Q: What does PET-OMAD-S (machine-learned potential) give for CsPbClBr2 (P4/mmm, #123) (at 1.5 GPa)?
A: The average volume per atom is 36.5 Å³/atom.

Task: estimate the rev-vdW-DF2 result for PbGe5C2 (P3m1, #156) (at 0.5 GPa).
Answer: DOS near EF (about ±0.4 eV) 0.200 states/eV per atom

Q: What does PBE+D3(BJ) give for W3MoS2Se6 (P3m1)?
A: The harmonic average of the effective mass of holes over crystal directions is 1.102 m_e.

Q: What does DFT-LDA give for a sheet of BiSbSe3 (+2.4% biaxial strain in its plane)?
A: The me* is 0.10 m_e.

Task: estimate the DFT (PBE) result for IrRh2Co9 (P-62m, #189) (+2.25% biaxial strain in the (0001) plane, other dimensions held) (remark: doubtful: the average over energy may be far from the value at the Fermi level itself, and can even change the other way).
Answer: DOS near EF (about ±0.4 eV) 1.171 states/eV per atom

Q: What does DFT-LDA give for ordered Cd0.5Mg0.5 (P-6m2, #187)?
A: The average volume per atom is 20.0 Å³/atom.
In experiments on Cd0.5Mg0.5 (Pmma), the volume is 21.31 Å³/atom (diffraction).

Task: estimate the SevenNet-l3i5 (machine-learned potential) result for TiCr2NbO8 (Cmmm, #65) (at 4 GPa).
Answer: average volume per atom 10.7 Å³/atom

Q: What does DFT (PBE) give for PbSc2B2O7 (R32, #155)?
A: The average volume per atom is 17.1 Å³/atom.

Q: What does MACE-MPA-0 (machine-learned potential) give for BaAl2ZrO6 (P4/mmm, #123)?
A: The softest optical mode frequency at q = 0 (negative if unstable) is -215.3 1/cm.

Task: estimate the DFT (PBEsol) result for BaSrZr2O6 (Amm2, #38).
Answer: average volume per atom 14.4 Å³/atom

Task: estimate the DFT (PBEsol) result for Li6ZnO4 (P4_2/nmc, #137) (+1% biaxial strain in the (001) plane).
Answer: computed lowest direct bandgap 3.396 eV

Task: estimate the r2SCAN meta-GGA result for RuCo2NiSi8 (C2/m, #12) (-2% biaxial strain in the (100) plane).
Answer: computed band gap 0.00 eV